At the HSEsol level, fct iron platinum shows a spin moment at the Fe site of 3.48 Bohr magnetons and a spin moment at the Pt site of 0.36 Bohr magnetons. Experimentally, FePt (P4/mmm) has an ordered moment of 2.8 μB (for Fe, by neutron diffraction, on a bulk sample). At the vdW-DF3-opt2 level, SrFe2As2 (I4/mmm) shows a spin moment at the Fe site of 1.55 Bohr magnetons. In the lab, it shows an ordered moment of 0.94 μB (for Fe). At the r2SCAN+D4 level, siderite (FeCO3) (R-3c) shows a spin moment at the Fe site of 3.42 Bohr magnetons. In experiments on it, the ordered moment is 5 μB (calcite type, for Fe, neutron diffraction). At the revPBE level, orthorhombic perovskite samarium orthoferrite (remark: 4f moments left out) shows a spin moment at the Fe site of 3.60 Bohr magnetons. Measurements on it find an ordered moment of 3.692 μB (single crystal, for Fe, single-crystal neutron diffraction at 300 K).